Calculated properties

[CHGNet 0.3.0 (machine-learned potential)] Ba2TiSnO6 (P4/mmm), -0.5% biaxial strain in the (001) plane: mean atomic volume = 13.8 Å³/atom
[DFT (PBEsol)] AgHoS2 (I4_1/amd, no. 141): mean atomic volume = 20.5 Å³/atom; vs experimental value: AgHoS2 (P21): volume = 21.78 Å³/atom (diffraction)
[PET-MAD-S 1.6 (machine-learned potential)] AgAlS2 (P3m1, no. 156), -1% uniaxial strain along [1-100]: mean atomic volume = 18.3 Å³/atom; vs experimental value: unstrained AgAlS2 (P3m1): volume = 18.14 Å³/atom (diffraction)
[PET-MAD-S 1.6 (machine-learned potential)] TeZn (P6_3mc, no. 186), -0.5% uniaxial strain along [0001]: mean atomic volume = 28.4 Å³/atom; vs experimental value: unstrained TeZn (F-43m): volume = 28.22 Å³/atom (diffraction)
[MACE-MPA-0+D3(BJ) (machine-learned potential)] ScAlN2 (C2/m): mean atomic volume = 9.9 Å³/atom
[MACE-MPA-0 (machine-learned potential)] HfO6SnZn2 (R3, no. 146), -1.6% biaxial strain in the (10-10) plane: mean atomic volume = 11.7 Å³/atom
[MEAM (force field)] D022 Pt3V (I4/mmm, no. 139), -1% uniaxial strain along [110]: mean atomic volume = 14.4 Å³/atom; vs experimental value: unstrained Pt3V (I4/mmm): volume = 14.58 Å³/atom (diffraction)
[DFT (PBE)] Hf2MoN6Zr3 (Cm, no. 8), -2.25% biaxial strain in the (100) plane: mean atomic volume = 11.3 Å³/atom
[r2SCAN meta-GGA] H2O4PRb (I-42d, no. 122): mean atomic volume = 13.0 Å³/atom; vs experimental value: H2O4PRb (Fdd2): volume = 13.04 Å³/atom (diffraction)
[MACE-MPA-0 (machine-learned potential)] Al3Ga3N5P (Cm, no. 8): mean atomic volume = 12.7 Å³/atom
[DFT (PBEsol)] sillimanite (Al2O5Si), -1% uniaxial strain along [001]: mean atomic volume = 10.4 Å³/atom; vs experimental value: unstrained Al2O5Si (Pnma): volume = 10.38 Å³/atom (298 K, diffraction)
[DFT (PBEsol)] GeHf2Sn (R3m, no. 160): mean atomic volume = 29.5 Å³/atom
[AM05] GeO8SiZr2 (I-4, no. 82): mean atomic volume = 10.2 Å³/atom
[DFT (PBE)] HfZr2CN2 (C2), +2.4% uniaxial strain along [010]: mean atomic volume = 12.5 Å³/atom
[DFT (PBE)] Ge2PdSrZn (I-4m2, no. 119), +3% uniaxial strain along [100]: mean atomic volume = 20.7 Å³/atom
[DFT (PBE)] Ge3Hf3N8 (P-6): mean atomic volume = 14.9 Å³/atom